Calculations on a free-standing 2D crystal of ZnAl2Te4 with RPBE yield a N(E) within ~0.2 eV of E_F of 0.196 states/eV per atom.
Calculations on hexagonal Ga2SeS [P-6m2] with r2SCAN+D4 yield an E_f of -0.75 eV/atom.
Calculations on Cu3Au-type Pt3Mn (ISPIN = 1) with DFT (PBEsol) (remark: doubtful: it includes the strain energy of another functional's geometry) yield a ΔE vs. FM start of 1253 meV per Mn atom.
With DFT (PBE), we obtain for rock salt LaTe a N(E) within ~0.2 eV of E_F of 0.726 states/eV per atom, a mean magnitude of the group velocity on the Fermi surface of 6.164 10⁵ m/s, a modulus of rigidity (Hill average) of 21.71 GPa, an E_VRH of 57.62 GPa, a stiffness matrix element C11 of 140.2 GPa and a stiffness matrix element C12 of 12.98 GPa.
Calculations on antifluorite Na2Se [Fm-3m] with DFT (PBE) yield an atomic volume of 26.6 Å³/atom. When it is measured, the volume is 26.31 Å³/atom (diffraction).
Calculations on CdMnSe2 [Cm] (+1.5% uniaxial strain along [001]) with DFT-LDA (remark: doubtful) yield a harmonic mean of the directional hole effective masses of 0.372 m₀.
With DFT (PBE), we obtain for orthorhombic Pt10In2CS [Pmmm] (at 1.5 GPa) a d_max from In to its first coordination shell of 2.969 angstrom and a volumetric strain of -0.772 %.
Calculations on orthorhombic WTa [Cmmm] with DFT-LDA yield a N(E) within ~0.2 eV of E_F of 0.740 states/eV per atom and a mean magnitude of the group velocity on the Fermi surface of 6.477 10⁵ m/s.
With vdW-DF-C09, we obtain for tetragonal TaVSe5 [I4mm] (at 4 GPa) (remark: doubtful: it relaxed to a cell whose proportions differ from the given one's by over 8%) a N(E) within ~0.2 eV of E_F of 0.623 states/eV per atom.
Calculations on hexagonal WMoS2Se2 [P-6m2] (under biaxial strain of -3% in the (0001) plane) with HSE06@PBE yield a calculated minimum direct band gap of 1.751 eV. Experiment gives WMoS2Se2 (alloy, P63/mmc) an optical gap of 1.74 eV (nanostructure, UV-Vis absorbance).
Calculations on tetragonal AgCuS [P4/nmm] (under biaxial strain of +3.6% in the (100) plane) with PET-MAD-S 1.6 (machine-learned potential) yield an atomic volume of 16.5 Å³/atom. When unstrained AgCuS (Pmc21) is measured, the volume is 17.58 Å³/atom (13 K, diffraction).
Calculations on rhombohedral Fe6TeSe5 [R3] (at 4 GPa) with DFT-LDA yield a max. atomic spin moment m_s of 2.773 μ_B.